First-principles data

Compound  Space group  Functional  Result  measured
Co2(AsO4)(OH)  Cc, monoclinic  r2SCAN+U  largest atomic magnetic moment 2.62 Bohr magnetons; net magnetization 0.00 T; lowest energy among non-FM spin configurations, referenced to FM -12 meV per magnetic atom  -
V6O13  Fmmm  PBEsol+DMFT at 600 K, paramagnetic  DMFT mass enhancement 1.8; Sommerfeld constant per formula unit calculated within DMFT 63.6 mJ/(mol K²); largest single-axis instantaneous local moment from dynamical mean-field theory 1.54 Bohr magnetons; maximum single-axis long-lived local moment of the paramagnetic phase from DMFT 0.5 Bohr magnetons; E_g (DMFT, paramagnetic) 0.0 eV  V6O13 (phase not stated): band gap 0.12 eV (100 K, insulating phase, approximate, angle-integrated photoemission gap, soft X-ray photoemission)
pyrochlore Y2Ti2O7(110) surface  Fd-3m, cubic  DFT (r2SCAN)  surface energy γ 1.30 J/m^2  -
Ca2FeO3Cl2  C2/m  r2SCAN+U  density 2.93 g/cc; energy relative to the most stable decomposition products 137 meV per atom  -
RbLi6NbO6  R-3m, rhombohedral  DFT (r2SCAN)  enthalpy of formation -2.32 eV/atom  -
KCaBi  P-62m  r2SCAN+rVV10  net spin moment 0.00 μ_B/atom  -
Li2TiGeO5  Pmn21, orthorhombic  hybrid DFT (HSE06)  computed minimum direct energy gap 5.81 eV  -
ThOS  P4/nmm  r2SCAN+rVV10  mean atomic volume 17.7 Å^3/atom  volume 17.62 Å³/atom (100 K, diffraction)